Calculations on B1 MgO (uniaxial strain ε = +1.6% along [110]) with PBE0 yield a computed Eg^dir of 7.055 eV. Experiment gives unstrained MgO (Fm-3m) a band gap of 7.8 eV.